Calculated properties

Crystal & Symmetry & Case & Functional & Calculated band gap Eg [eV] & experimental value \\
\hline
AlGa₄P₂As₃ & Cm & - & HSE06 & 2.00 & - \\
ZnSe & Fm3̄m & - & optB88-vdW & 0.00 & ZnSe (F-43m): band gap = 2.6 eV (300 K) \\
LiMg2InSe4 & Ama2 & - & mBEEF & 1.91 & - \\
C40 TaSi2 & P6422 & (11-20) surface, 10.3 Å film & r2SCAN+SOC & 0.00 & bulk TaSi2 (P6422): band gap = 0 eV (a metal, no gap) \\
LaLuO₃(112̄0) & P6₃/mmc & 5.7 Å thick film & HSE06 & 3.63 & bulk LaLuO3 (perovskite, Pnma): optical gap = 5.6 eV \\
PtPd(112̄0) & P6̄m2 & 4.1 Å thick film & LDA & 0.00 & - \\
BaPdCl₄(010) & Pbcn & 18.6 Å thick film & HISS & 3.99 & - \\
GeSi₅(001) & P2/c & H-passivated thin film, t = 12.3 Å & sX-LDA & 1.43 & - \\
Ir2Ni5Pt7Ag2 & I-42m & - & PBEsol & 0.00 & - \\
Mg₅La₄Y(101) & P4/mmm & 11.4 Å thick film & PBEsol & 0.00 & - \\
Au₃Ag₃Ga(101̄1) & P6₃/m & 7.6 Å thick film & PBEsol & 0.00 & - \\
LaPdHg & P6̄2m & - & r2SCAN+D3(BJ)-ATM & 0.00 & - \\
Hf₄C₂AsTe(112̄0) & P6̄m2 & 5.1 Å thick film & r2SCAN & 0.00 & - \\
MnSb₂ & Pa3̄ & - & PBEsol+DMFT & 0.00 & - \\
Y₃RhAl₃Ge₂ & P6̄2m & - & GAM & 0.00 & - \\
Cs₂TlH₃F₆ & C2/m & - & RS-DDH & 8.68 & - \\
Zr3GaO & Cmcm & (100) surface, 6.9 Å film & LDA & 0.00 & - \\
Al₄HfZr₂C₆ & R3̄m & - & HSEsol & 0.00 & - \\
NiAl₁₂(001) & Im3̄ & 11.2 Å thick film & HSE06 & 0.00 & - \\
HfZr₂TiN₄(112̄0) & P6̄m2 & 7.7 Å thick film & HISS & 0.00 & - \\
TiZr₄In & P2/m & - & HSE06 & 0.00 & - \\
Ba₃SrN₂FBr & Pm & - & HSE06 & 2.14 & - \\
Fe3CoPtNi & P4mm & - & PBEsol & 0.00 & - \\
LaScSe₂(112̄0) & R3̄m & 7.9 Å thick film & r2SCAN+D3(BJ)+SOC & 0.00 & - \\